(110) half-Heusler MgCuBi surface
functional: GGA-PBEsol
specific surface energy: 0.73 J m⁻²

Sr<sub>3</sub>Pt<sub>3</sub>Zn<sub>2</sub> in Cmcm, neutral Zn vacancy defect
functional: r²SCAN
change in net spin moment caused by a single vacancy: 0.00 Bohr magnetons

Rh<sub>4</sub>Ge in Cmmm
functional: r²SCAN
calculated band gap: 0.00 eV

Pt<sub>5</sub>PbSi in P4/mmm
functional: GGA-PBEsol
density ρ: 17.74 g/cm3
energy above the convex hull of competing phases: 7 meV atom⁻¹
Fermi-level density of states: 0.17 per eV per atom

HgGaSbTe in R3m
functional: r2SCAN+rVV10
V/N: 31.3 Å^3/atom

HfTi4N4 in I4/m, (001) surface
functional: RPBE
remark: on (001), C next to Hf and Ti, O to Ti
DFT-RPBE CO dissociation barrier relative to the adsorbed molecule: 0.76 eV
CO dissociation TS energy (RPBE): -1.57 eV
RPBE energy of CO fragments coadsorbed on neighboring sites: -2.66 eV

FeCo<sub>5</sub> in P-3m1
functional: revTPSS
density ρ: 9.02 g/cm3
Fermi-level density of states: 1.07 per eV per atom

A15 Mo<sub>3</sub>Os
functional: GGA-PBEsol
shear modulus G: 131 GPa
E-modulus: 345 GPa

(01-15) KPtSb<sub>2</sub> surface in R3m
functional: r2SCAN+rVV10
specific surface energy: 0.59 J m⁻²

Sr<sub>2</sub>Pt<sub>3</sub>In<sub>4</sub> in P-62m
functional: r²SCAN
compression modulus: 79 GPa

(20-23) InHf<sub>3</sub>N<sub>2</sub> surface in P6<sub>3</sub>/mmc
functional: r²SCAN
specific surface energy: 1.78 J m⁻²

ordered Ga<sub>0.25</sub>Al<sub>0.75</sub>N in Pm, start: r²SCAN
functional: GW (G0W0@r2SCAN)
calculated band gap: 5.56 eV
experiment: Ga0.25Al0.75N (alloy, wurtzite, P63mc): band gap = 5.25 eV (film, 300 K, deep-UV photoluminescence)

CoIr<sub>8</sub> in I4/mmm, dilute Sb impurity
functional: r²SCAN
solution energy of Sb: 0.79 eV
solution enthalpy ΔH<sub>sol</sub> of Sb at the solid solubility limit: 1.44 eV
lattice volume change per dissolved antimony atom: 5.3 Å³

BiInTa<sub>2</sub>O<sub>8</sub> in P2/c
functional: r²SCAN
compression modulus: 163 GPa

(210) Hg<sub>4</sub>BeSe<sub>5</sub> surface in I-4
functional: r2SCAN+rVV10
semilocal ionization energy: 5.62 eV
E<sub>vac</sub> − E<sub>CBM</sub> (semilocal DFT): 5.49 eV

(211) Zr<sub>4</sub>PtGa surface in P4/mcc
functional: r²SCAN
specific surface energy: 1.76 J m⁻²